Computed values

When cubic lutetium dihydride (shear strain of +4.5% between the [001] and [110] directions) is calculated with r2SCAN, the resistivity at 300 K is 14.0 μΩ cm. In experiments on unstrained LuH2 (cubic fluorite, Fm-3m), the resistivity is 9.3 μΩ cm (295 K, four-probe resistivity). We ran r2SCAN+D4 on MgLi₂Cl₂Br₂ (space group No. 65) (remark: doubtful) and found that its hole mass (harmonic mean over directions) is 0.907 m_e. When Sr2HfPtO6 (space group C2/m) is calculated with GAM, the mean electronic relative permittivity is 5.521 and the long-wavelength refractive index (mean over directions) is 2.350. We ran r2SCAN on Ni5PtB6 (space group Cm) (remark: without LO-TO splitting) and found that its highest zone-center phonon frequency is 780 cm⁻¹. When In₂Co₆CN (space group No. 225) is calculated with r2SCAN+rVV10, the volume is 11.1 Å³ per atom. When In4GaAs5 (space group Imm2) is calculated with SevenNet-l3i5 (machine-learned potential), the elastic Debye temperature is 228.2 K. We ran PBEsol on BaAlBSnO6 (space group R3) and found that its static dielectric constant is 16.3. We ran PBEsol on InBi₂O₄F (space group No. 12) and found that its lowest optical phonon at the zone centre (negative if imaginary) is 56.17 cm⁻¹, its mean electronic relative permittivity is 6.043 and its long-wavelength refractive index (mean over directions) is 2.458. When SrBaSe₂O₈ (space group No. 164) is calculated with r2SCAN, the mean electron effective mass is 0.53 electron masses. When In₃AlN₄ (space group No. 215) is calculated with HSE06, the lowest optical phonon at the zone centre (negative if imaginary) is 127.2 cm⁻¹. When KNCO (space group R3m) is calculated with PBEsol, the formation energy is -1.02 eV per atom. We ran mBJ on PbSiO3 (space group Pm-3m) (-4.5% biaxial strain in the (001) plane) and found that its calculated smallest direct gap is 3.523 eV. When PtTe (space group No. 166) (+1.6% (0001) biaxial strain) is calculated with HSE06+D3(BJ), the lowest optical phonon at the zone centre (negative if imaginary) is 94.31 cm⁻¹. We ran SCAN0 on Al5P3As2 (space group R3m) (+2.4% biaxial strain in the (0001) plane, other dimensions held) and found that its calculated smallest direct gap is 3.774 eV. We ran PBEsol on Al₂AgNi (space group No. 225) and found that its lowest optical phonon at the zone centre (negative if imaginary) is 116.4 cm⁻¹, its electron-phonon coupling constant λ is 0.312 and its electrons' mean free path at 300 K is 16.63 nm. We ran r2SCAN on NaK₂As (space group No. 216) and found that its volume is 28.5 Å³ per atom. When CdMgTe₂ (space group No. 115) is calculated with PBEsol, the highest zone-centre vibration of the computed cell is 254.8 cm⁻¹ and the energy of mixing from CdTe and MgTe in the F-43m structure is 2.888 meV/atom. We ran MS0 on TiBaAs₂O₈ (space group No. 147) and found that its calculated smallest direct gap is 3.575 eV. When Bi₃Cs₃SeS₅ (space group No. 8) is calculated with r2SCAN, the mean electron effective mass is 0.24 electron masses. We ran HSE06 on MoTi₂Si₂ (space group No. 12) (fixed Ti₂MoAl₂ cell) and found that its calculated band gap is 0.00 eV. When Al₃MoY₂ (space group No. 166) is calculated with r2SCAN, the resistivity from phonons at 300 K (in the basal plane) is 61.59 μΩ cm, the resistivity from phonons at 300 K (along c) is 59.14 μΩ cm, the electron-phonon coupling constant λ is 0.550 and the electrons' mean free path at 300 K is 3.276 nm. We ran r2SCAN on Ba₃Na₃AsSb₂ (space group No. 189) and found that its hole mass (harmonic mean over directions) is 0.309 m_e. We ran PBEsol+DMFT on ZnNb₂Ta₃ (space group No. 123) and found that its largest lasting moment of a d shell in the paramagnet is 0.102 μB, its largest instantaneous moment of a d shell is 1.721 μB and its mass enhancement of the quasiparticles is 1.043. We ran r2SCAN on BaIrF6 (space group R-3m) (+0.75% biaxial strain in the (11-20) plane) and found that its net magnetic moment is 0.12 μB per atom. We ran HISS on GaFe (space group No. 221) (remark: doubtful: the run may have ended in a false, metastable or unconverged electronic or spin state) and found that its net magnetic moment is 1.24 μB per atom. We ran PET-OMAD-S (machine-learned potential) on CdAgCl₃ (space group No. 12) and found that its shear modulus (Hill average) is 8.07 GPa, its Young's modulus (Hill average) is 21.87 GPa, its Poisson's ratio (Hill average) is 0.356, its longitudinal speed of sound in a polycrystal is 2.828 km/s, its transverse speed of sound in a polycrystal is 1.338 km/s and its elastic Debye temperature is 155.2 K. We ran evGW@r2SCAN on SnPbSeTe (space group No. 11) and found that its calculated band gap is 0.42 eV. When CuReO4 (space group I-4) is calculated with AM05, the calculated band gap is 1.89 eV. We ran r2SCAN on ZnInGaSnN4 (space group Pm) and found that its lowest optical phonon at the zone centre (negative if imaginary) is 100.7 cm⁻¹. We ran PBEsol on TaHf₃CN₃ (space group No. 156) and found that its density of states within about 0.2 eV of the Fermi level is 0.227 states/eV per atom, its shear modulus (Hill average) is 167.8 GPa, its Young's modulus (Hill average) is 420.6 GPa, its elastic constant C11 is 551.1 GPa, its elastic constant C12 is 158.4 GPa and its elastic constant C13 is 140.0 GPa. We ran LDA on SnSiSe3 (space group R-3) and found that its elastic constant C44 is 24.94 GPa, its highest zone-centre vibration of the computed cell is 366.2 cm⁻¹, its Poisson's ratio (Hill average) is 0.303, its longitudinal speed of sound in a polycrystal is 3.606 km/s, its transverse speed of sound in a polycrystal is 1.916 km/s and its elastic Debye temperature is 221.6 K. We ran rVV10 on Al₂In₃P₅ (space group No. 119) and found that its hole mass (harmonic mean over directions) is 0.205 m_e.